DFT results

* ordered Mg₀.₅Zn₀.₅O in P6̄m2, under biaxial strain of -1% in the (0001) plane: PBEsol (remark: without LO-TO splitting) ω_max(Γ) 535 cm^-1
* calcium carbodiimide in R3̄m: optB88-vdW (remark: without LO-TO splitting) ω_max(Γ) 1994 cm^-1; vs measured: highest zone-centre phonon 2031 cm⁻¹ (powder, IR absorption)
* NiHfGe in F4̄3m: PBE (remark: without LO-TO splitting) ω_max(Γ) 240 cm^-1
* B2 AuMg, [001] axis strained uniaxially by -1.6%: vdW-DF-cx average DOS within approximately ±0.2 eV of the Fermi level 0.274 states/eV per atom, Fermi velocity averaged over the Fermi surface 13.08 10⁵ m/s, intraband plasma frequency ωp (isotropic average) 8.813 eV, ωp (basal plane) 8.832 eV, bare c-axis plasma frequency ωp,c 8.775 eV, mean ρ0 × λ over crystal directions 8.748 10⁻¹⁶ Ω m²
* tantalum trialuminide in P4/mmm: PET-OMAD-S (machine-learned potential) bulk modulus K 107 GPa
* IrCu₂Nb in P4/mmm: r2SCAN V/N 14.0 Å³/atom
* boron nitride in P6̄m2, under biaxial strain of -3% in the (0001) plane: rev-vdW-DF2 εzz (z normal to the (0001) plane) -0.153 %
* GaAlN2 in P3m1, -1.2% biaxial strain in the (0001) plane: RPBE directionally averaged hole effective mass (harmonic mean) 0.582 m0, E(ε) − E(0) 4.483 meV atom⁻¹, mean in-plane stress (negative in compression) -5.199 GPa
* InCu₂Au in P3m1: PBEsol (remark: without LO-TO splitting) ω_max(Γ) 225 cm^-1
* Mo₃Nb in P4/mmm: vdW-DF2 V/N 17.3 Å³/atom
* B1 magnesium monoxide, at 1.5 GPa: PBE bulk modulus K 159 GPa; vs measured: MgO (cubic, Fm-3m) at ambient pressure: bulk modulus 160 GPa
* CdY in Pm3̄m: PBEsol average DOS within approximately ±0.4 eV of the Fermi level 0.957 states/eV per atom, shear modulus (VRH average) 29.48 GPa, VRH-averaged elastic modulus E 76.71 GPa, C11 83.92 GPa, C12 54.48 GPa, C44 46.77 GPa
* zinc monoxide in F4̄3m, under biaxial strain of +1.2% in the (001) plane: GW (G₀W₀@LDA) calculated minimum vertical band gap 2.089 eV; vs measured: unstrained ZnO (zinc blende, F-43m): band gap 3.27 eV
* HfTaC2 in P4/nmm: r2SCAN average DOS within approximately ±0.2 eV of the Fermi level 0.249 states/eV per atom, shear modulus (VRH average) 223.0 GPa, VRH-averaged elastic modulus E 532.7 GPa, C11 570.5 GPa, C12 180.0 GPa, C13 114.7 GPa; vs measured: HfTaC2 (alloy, Fm-3m): Young's modulus 523.8 GPa
* bcc metallic lithium, -2.25% equibiaxial strain in (111), other strain components zero: LDA in-plane ρλ product 9.081 10⁻¹⁶ Ω m², c-axis resistivity–mean free path product 9.216 10⁻¹⁶ Ω m², E(ε) − E(0) 2.415 meV atom⁻¹, mean in-plane stress (negative in compression) -1.018 GPa
* W₂Ta in P3̄m1: r2SCAN average DOS within approximately ±0.2 eV of the Fermi level 0.429 states/eV per atom, Fermi velocity averaged over the Fermi surface 7.386 10⁵ m/s, intraband plasma frequency ωp (isotropic average) 7.165 eV, ωp (basal plane) 7.163 eV, bare c-axis plasma frequency ωp,c 7.171 eV, mean ρ0 × λ over crystal directions 9.084 10⁻¹⁶ Ω m²
* body-centered cubic vanadium metal, under biaxial strain of -1% in the (001) plane: PBE V/N 13.4 Å³/atom; vs measured: unstrained V (Im-3m): volume 13.72 Å³/atom (diffraction)
* AlP₂ in P6/mmm: SevenNet-0 (machine-learned potential) (remark: doubtful: it relaxed to a cell whose proportions differ from the given one's by over 8%) V/N 17.1 Å³/atom
* Al₂CuIr in P6̄m2: LDA lowest zone-centre optic mode frequency (negative when imaginary) 85.57 cm^-1
* In2AlP2As in I-4m2: vdW-DF-C09 effective mass of electrons 0.08 m0
* InAl2P2Sb in I-4m2: PET-OMAD-S (machine-learned potential) V/N 24.7 Å³/atom
* AlSb in F-43m, -1.5% uniaxial strain along [001]: PBEsol+SOC V/N 29.2 Å³/atom; vs measured: unstrained AlSb (F-43m): volume 28.86 Å³/atom (diffraction)
* TiSiC₂ in P4̄m2: revPBE calculated energy gap 0.44 eV
* A15 trivanadium silicide in Pm3̄n: LAK (remark: doubtful: it includes the strain energy of another functional's geometry) heat of formation -0.44 eV/atom; vs measured: formation enthalpy -163 kJ/mol (give or take 0.018, at 298.15 K, by fluorine combustion calorimetry)